| crystal | space group | case | method | remark | result | lab value |
|---|---|---|---|---|---|---|
| TiSn2S2Te2Se2 | No. 12 | - | r2SCAN+D3(BJ) | - | average nearest-neighbor distance around Se (CN = 3) 2.630 Å; average nearest-neighbor distance around Te (CN = 3) 2.871 Å | - |
| palmierite-type Sr3V2O8 | - | Al(V), 12.5% Al doping | TASK | doubtful: the cell's symmetry or starting geometry may have kept it from a lower structure | maximum site-projected spin moment 0.440 Bohr magnetons | - |
| Sn4PtSe10 | No. 164 | Se(i)^{0}, calculated in a cell of 45 atoms | HSE06 hybrid DFT | doubtful: the cells may differ in a second way, such as a distortion that only some of them made, so their differences needn't come from the stated change | calculated HOMO-LUMO energy gap ΔE_HL 0.000 eV | - |
| LiGaAs2O7 | C2 | neutral O vacancy (site 1 of 4), 33-atom cell, from the pure elements | HSE06 hybrid DFT | doubtful: it includes the strain energy of another functional's geometry | defect formation energy 2.8 eV | - |
| MgHgZnTe3 | No. 8 | Bi(Hg), 1 of 6 replaced | HSE06 hybrid DFT | doubtful: a missing or small moment may come from starting with too little spin, or none | calculated widest gap in the density of states around E_F 1.193 eV; calculated HOMO-LUMO energy gap ΔE_HL 0.000 eV | - |
| CdSn3Se4 | No. 123 | (110) facet, 8.8-Å-thick slab | r2SCAN meta-GGA | - | surface energy σ 0.3 J/m² | - |
| Ti2ZnN | No. 194 | Ru(Zn), 1 of 8 replaced | PET-OMAD-S (machine-learned potential) | - | energy of substitution 0.2 eV | - |
| Al4N3P | No. 6 | - | r2SCAN meta-GGA | - | hole effective mass m_h* harmonically averaged over directions 0.394 m_0 | - |
| In6GaN7 | No. 119 | - | r2SCAN meta-GGA | - | length of lattice vector a 3.477 Å; c-axis length 34.62 Å | - |
| hexagonal close-packed Ni | - | - | EAM (force field) | - | volume 11 Å³ per atom | Ni (Fm-3m): volume 10.94 Å³/atom (diffraction) |
| La2NiZnO6 | No. 12 | Vac(La)^{0}, calculated in a cell of 40 atoms | DFT (PBEsol) | doubtful | calculated widest gap in the density of states around E_F 0.383 eV | - |
| RbCuO2 | No. 15 | Ba(Rb), 1 of 8 replaced | HSE06 hybrid DFT | - | calculated widest gap in the density of states around E_F 1.655 eV; calculated HOMO-LUMO energy gap ΔE_HL 0.430 eV; total spin moment m_s of the cell 1 Bohr magnetons; maximum site-projected spin moment 0.430 Bohr magnetons | - |
| Hf4Se5Te3 | P3m1 | Sb substituting for Se (site 3 of 5), 1 in 15 | r2SCAN+D3(BJ) | - | length of lattice vector a 3.818 Å; c-axis length 25.86 Å; average distance from the dopant site to its 3 nearest neighbors 2.828 Å; relative variation of the volume per atom 0.195 % | - |
| Y2Pd3Ga4Al | No. 115 | - | BLYP | - | average DOS within approximately ±0.4 eV of the Fermi level 0.510 states/eV per atom | - |
| Ti4Rh3Co | No. 123 | Hf(Ti) (13-fold site), 1 of 16 replaced | MACE-MPA-0 (machine-learned potential) | - | energy of substitution 0.1 eV | - |
| rutile MoO2 | No. 136 | (110) facet, 9.8-Å-thick slab | r2SCAN meta-GGA | - | WF 4.2 eV | MoO2 (P21/c): work function 5.9 eV (photoemission spectroscopy) |
| B2 ScIr | Pm-3m | (110) surface, 6.8 Å film | SCAN+rVV10 | - | calculated VBM–CBM gap 0.0 eV | - |
| WMo2SnS8 | No. 6 | - | r2SCAN+D3(BJ) | - | length of lattice vector a 7.208 Å; unit-cell edge length b 3.258 Å; c-axis length 9.885 Å; volumetric mass density 5.402 g/cm^3; avg. NN distance r_NN 2.423 Å; lattice angle β of the conventional cell 96.15 ° | - |
| La5Au | No. 123 | (110) facet, 7.9-Å-thick slab | r2SCAN meta-GGA | - | surface energy σ 0.7 J/m² | - |
| PbO2 | C2/m | (110) surface, 8.8 Å film | optB86b-vdW | doubtful: it includes the strain energy of another functional's geometry | surface energy σ 1.3 J/m² | - |
| InSnBi | F-43m | (110) surface, 10.3 Å film | DFT (PBEsol) | - | average DOS within approximately ±0.2 eV of the Fermi level 0.520 states/eV per atom | - |
| Zr4RhGe | No. 97 | - | HSE06 hybrid DFT | - | average DOS within approximately ±0.4 eV of the Fermi level 0.742 states/eV per atom | - |
| V11Mo | Immm | - | vdW-DF3-opt2 | - | average DOS within approximately ±0.4 eV of the Fermi level 1.546 states/eV per atom | - |
| Au2Zn2Al | - | (010) film, around 14 Å in thickness, indices relative to the ordered structure's axes, outermost Au exchanged for Pd | DFT (PBEsol) | doubtful: the cells may differ in a second way, such as a distortion that only some of them made, so their differences needn't come from the stated change | avg. NN distance r_NN 2.568 Å; distance between the outermost atomic planes 11.91 Å; distance from a substituted site to the nearest host atom in the film 2.483 Å | - |
| LaAgZn2 | No. 225 | (110) facet, 7.2-Å-thick slab | HSE06 hybrid DFT | - | average DOS within approximately ±0.2 eV of the Fermi level 0.671 states/eV per atom | - |
| BaScV2O8 | No. 164 | Ba(i)^{0}, 36 atoms per supercell, pure elements as reference | HSE06 hybrid DFT | doubtful: it includes the strain energy of another functional's geometry | defect formation energy -10.5 eV | - |
| Al8Si | No. 139 | - | HSEsol | - | average DOS within approximately ±0.4 eV of the Fermi level 0.363 states/eV per atom | - |
| Ca3ZnAl3Sn2 | No. 157 | - | HISS | - | average DOS within approximately ±0.4 eV of the Fermi level 0.274 states/eV per atom | - |
| Ba2Nb5O9 | P4/mmm | Ru substituting for Nb (5-fold site), 1 in 10 | r2SCAN meta-GGA | - | length of lattice vector a 4.168 Å; c-axis length 12.22 Å; average distance from the dopant site to its 5 nearest neighbors 2.102 Å; relative variation of the volume per atom -0.782 % | - |
| In2TeS | R3m | sheet, 2 layers | HSE06+D3 | - | calculated direct band gap 1.258 eV | - |
| CaSb2O4 | C2/m | sheet, 2 layers | HSE06+D3(BJ) | - | IP 5.6 eV | - |
| InAl7P4As4 | No. 6 | Vac(P)^{0} (site 4 of 4), calculated in a cell of 32 atoms | HSE06 hybrid DFT | - | calculated HOMO-LUMO energy gap ΔE_HL 0.000 eV | - |